When Ag4Cd2Sn2SOTe6 in Cm is calculated with DFT (PBEsol), the calculated E_gap is 0.00 eV.
We ran r2SCAN meta-GGA on InGe in F-43m and found that its calculated E_gap is 0.00 eV.
When MnNi5 in Cmmm is calculated with PBEsol+DMFT, the calculated E_gap is 0.00 eV.
We ran r2SCAN meta-GGA on La2AgAuIn4 in Amm2 and found that its calculated E_gap is 0.00 eV.
We ran HSE06 hybrid DFT on In2CuMnS4 in Amm2 and found that its calculated E_gap is 0.00 eV.
When C3S8 in P-1 (at a pressure of 3 GPa) is calculated with optB88-vdW, the calculated E_gap is 1.09 eV.
We ran LAK on Cu3Co4Ni5 in Pmm2 (at a pressure of 20 GPa) and found that its calculated E_gap is 0.00 eV.
We ran HSE06 hybrid DFT on Ca2H3Br in P-3m1 (+1.6% strain along [0001], no Poisson relaxation) and found that its calculated E_gap is 2.50 eV.
When HfZrO2Se2 in Pmm2 (at a pressure of 5 GPa) is calculated with HSE06@PBE, the calculated E_gap is 1.79 eV.
When CuAgSc2S3Te in Cm is calculated with MS2, the calculated E_gap is 1.23 eV.
When Pd3Zn8 in C2/m is calculated with r2SCAN meta-GGA, the calculated E_gap is 0.00 eV.
We ran HSE06 hybrid DFT on Fr2KI3 in P-3m1 (P-3m1 order with 17% unlike pairs) and found that its calculated E_gap is 4.43 eV.
When GaAl4BAs6 in P3m1 is calculated with revPBE0, the calculated E_gap is 1.62 eV.
When MnFe8Pd2Ni in Pmm2 is calculated with HSE12, the calculated E_gap is 0.00 eV.
We ran HSE06 hybrid DFT on SnHg2ZnTe4 in R3m and found that its calculated E_gap is 0.00 eV.
When MoCu3RuNi3 in Amm2 is calculated with r2SCAN meta-GGA, the calculated E_gap is 0.00 eV.
When Br3F in Cmc21 (at 4 GPa) is calculated with sX-LDA, the calculated E_gap is 2.08 eV.
When C20H13Br2P in P-1 is calculated with HSE06+D3, the calculated E_gap is 3.87 eV.
We ran HSE06 hybrid DFT on SnGe6Se3Te4 in R3m ((0001)-plane biaxial strain: +1.5%) and found that its calculated E_gap is 0.54 eV.
We ran DFT (PBEsol) on AgCu6Ge in P-6m2 and found that its calculated E_gap is 0.00 eV.
We ran DFT (PBEsol) on Cr2PdB2 in Immm (remark: not the ground state; doubtful) and found that its calculated E_gap is 0.00 eV.
When Cu3Au-type PtCu3 ((110)-plane biaxial strain: -1%) is calculated with HSE06 hybrid DFT, the calculated E_gap is 0.00 eV. Experiment gives unstrained PtCu3 (ordered L1_2, Pm-3m) a band gap of 0 eV (metallic, no gap).
We ran HSE06@PBE on NaInSe2 in R-3m (on the lattice of NaInS2) and found that its calculated E_gap is 1.76 eV.
When Y4Hf2As5P in Cm (+2.4% strain along [010], no Poisson relaxation) is calculated with DFT (PBEsol), the calculated E_gap is 0.00 eV.
We ran HISS on Dy2CuGa in P4/mmm (-2.25% strain along [001], no Poisson relaxation) (remark: not the ground state) and found that its calculated E_gap is 0.00 eV.
When Ti3S2SeTe3 in R3 is calculated with HSEsol, the calculated E_gap is 0.00 eV.
We ran PBE0 on ordered Cd0.25Zn0.75O in P-4m2 ((001) in-plane biaxial strain of -2.25%, no out-of-plane cell relaxation) and found that its calculated E_gap is 2.53 eV. In the lab, Cd0.25Zn0.75O (alloy, P63mc) shows a band gap of 2.46 eV (film, near-band-edge luminescence).
When ordered Hf0.25Zr0.75Si2 in Pm is calculated with HSE06 hybrid DFT, the calculated E_gap is 0.00 eV.
We ran HSE06 hybrid DFT on Ti2NbVSi4 in Pmmm ((010) in-plane biaxial strain of -4.5%, no out-of-plane cell relaxation) and found that its calculated E_gap is 0.00 eV.
When HfTi2S6 in C2/m (using the HfZr2S6 cell parameters) is calculated with HSE12s, the calculated E_gap is 1.32 eV.
We ran r2SCAN meta-GGA on VRu2Ga in Pm-3m and found that its calculated E_gap is 0.00 eV.
We ran MS-B86bl on TaTi2 in Fd-3m and found that its calculated E_gap is 0.00 eV.